Crystal, Space group, Theory, Result, expt.
cesium magnesium platinum fluoride (CsMgPtF5), Imma, r2SCAN meta-GGA, enthalpy of formation -2.70 eV/atom, -
hcp Cd, -, r2SCAN meta-GGA, volume 22.1 Å^3/atom, volume = 21.59 Å³/atom (diffraction)
BaReO3Cl3, R3, r2SCAN+rVV10, volumetric mass density 4.40 g cm⁻³; E_hull (compound itself excluded from the hull) 65 meV/atom; cohesive energy per atom 4.84 eV/atom, -
intermetallic Ce2PdIn8, P4/mmm, DFT (PBE), maximum local moment m_max 0.76 Bohr magnetons; magnetic polarization J 0.00 T; absolute DOS spin polarization at E_F 0.0 %; energy gain of the FM state over the most stable alternative spin configuration -2 meV per magnetic atom, -
gold chloride (AuCl), I41/amd, HSE06 hybrid DFT, calculated electronic band gap 2.32 eV, -
silver bismuth telluride (AgBiTe2), P3m1, DFT (PBEsol), volume 31.8 Å^3/atom, AgBiTe2 (P-3m1): volume = 29.89 Å³/atom (diffraction)
Te15Br2Cl2, C2, HSE06 hybrid DFT, calculated direct gap E_g^dir 1.04 eV, -
lead gallium tantalum oxide (PbGaTaO6), P312, r2SCAN+rVV10, volumetric mass density 8.75 g cm⁻³; E_hull (compound itself excluded from the hull) 64 meV/atom; cohesive energy per atom 5.62 eV/atom, -
CdI2-type SiS2, -, HSE06 hybrid DFT, calculated direct gap E_g^dir 2.82 eV, -
Cs2TlScF6, Fm-3m, r2SCAN+rVV10, volumetric mass density 5.20 g cm⁻³; E_hull (compound itself excluded from the hull) 1 meV/atom; cohesive energy per atom 4.72 eV/atom, -
CsSb4O6Cl, P6/mmm, r2SCAN+rVV10, net magnetization 0.00 μB/atom, -
double perovskite Rb2AgSbCl6, -, r2SCAN meta-GGA, net magnetization 0.00 μB/atom, -
thorium vanadium sulfide (ThVS3), Pnma, r2SCAN meta-GGA, rigidity modulus 44.4 GPa; E 114 GPa, -
cubic TiH2, -, r2SCAN meta-GGA, volumetric mass density 3.85 g cm⁻³; E_hull (compound itself excluded from the hull) -60 meV/atom; density of states at the Fermi level 0.48 per eV per atom, density = 3.75 g/cm³ (fcc)
YH, P4/mmm, DFT (PBE), volume 17.6 Å^3/atom, -
YMnBr, P-3m1, r2SCAN+rVV10, volume 25.1 Å^3/atom, -